Computed values

| Crystal | Symmetry | System | Method | Calculated energy gap [eV] | expt. |
|---|---|---|---|---|---|
| Hg2FI | I4mm | - | rev-vdW-DF2 | 1.54 | - |
| MgFeO3 | R-3 | - | r2SCAN+rVV10 | 0.00 | - |
| ordered SnS0.5Te0.5 | C2/m | - | HSEsol | 0.00 | - |
| PbBi2Te4 | I-4m2 | at 3 GPa | DFT (LDA) | 0.00 | PbBi2Te4 (phase not stated) at ambient pressure: band gap = 0.2 eV (approximate) |
| NbMoSe2Te2 | - | sheet, -1.5% biaxial strain in its plane | DFT-PBEsol | 0.00 | - |
| MgZnSeTe | Pmm2 | +1.5% biaxial strain in the (001) plane | DFT-PBEsol | 1.23 | - |
| PdPtGeSi | Pm | at 7.5 GPa | DFT (r2SCAN) | 0.00 | - |
| Si3Ge5 | P-43m | - | DFT (r2SCAN) | 0.63 | - |
| In3AsSb2 | Cm | P1 order with 50% unlike pairs | mBJ | 0.00 | - |
| ordered Na0.5Li0.5Te | P63/mmc | - | SCAN | 0.30 | - |
| Sn3MgO4 | Amm2 | - | PBE+D3(BJ) | 0.89 | - |
| ScNbP2Cl2 | Pm | on the lattice of ScNbP2Br2 | DFT (r2SCAN) | 0.94 | - |
| ScTiN2 | P4/mmm | at 15 GPa | DFT-PBEsol | 0.00 | - |
| Sr2FeTeO6 | I4/m | - | hybrid DFT (HSE06) | 0.00 | - |
| ordered Cd0.25Zn0.75O | R3m | - | DFT (r2SCAN) | 0.50 | Cd0.25Zn0.75O (alloy, P63mc): band gap = 2.46 eV (film, near-band-edge luminescence) |
| Ga2B2N3P | Pmm2 | at 2 GPa | PBE0 | 3.27 | - |
| Ba2TiSnO6 | Pmm2 | +2% biaxial strain in the (001) plane | WC | 1.46 | - |
| B3 beryllium selenide | - | -3.6% uniaxial strain along [111], other dimensions held | hybrid DFT (HSE06) | 3.15 | unstrained BeSe (F-43m): band gap = 4.0 eV |
| Mg2GeSiO6 | R3 | +1% biaxial strain in the (0001) plane | hybrid DFT (HSE06) | 6.27 | - |
| Ag2InSn | P3m1 | -1.6% biaxial strain in the (0001) plane | DFT-PBEsol | 0.00 | - |
| hafnium(IV) sulfide | - | nanosheet, +0.75% uniaxial strain in its plane, at right angles to a shortest lattice vector | hybrid DFT (HSE06) | 2.00 | - |
| RuNiGe2 | Pmn21 | -3% biaxial strain in the (010) plane | DFT (r2SCAN) | 0.00 | - |
| La2MoO6 | R-3 | - | hybrid DFT (HSE06) | 3.66 | La2MoO6 (I-42m): band gap = 3.65 eV (powder, absorption edge from reflection spectrum) |
| CdZn2O3 | P63mc | - | DFT (r2SCAN) | 0.55 | - |
| ZrSnTe4 | P2/m | - | PBE+D3(BJ) | 0.00 | - |
| ordered Sc0.75In0.25N | C2/m | - | hybrid DFT (HSE06) | 2.07 | - |
| AlB7N8 | P-6m2 | at 3 GPa | HSE06@PBE | 3.70 | - |
| ZrVN2 | R-3m | - | DFT (r2SCAN) | 0.00 | - |
| AuIn4 | C2/m | -0.8% uniaxial strain along [010] | DFT-PBEsol | 0.00 | - |
| LaCd | Pm-3m | on the lattice of LaZn | DFT-PBEsol | 0.00 | - |
| Si3Se2O4 | C2 | - | DFT (LDA) | 2.33 | - |
| ordered Mg0.5Zn0.5O | R-3m | +4.5% uniaxial strain along [0001] | r2SCAN+rVV10 | 2.75 | Mg0.5Zn0.5O (alloy): band gap = 4.5 eV (film) |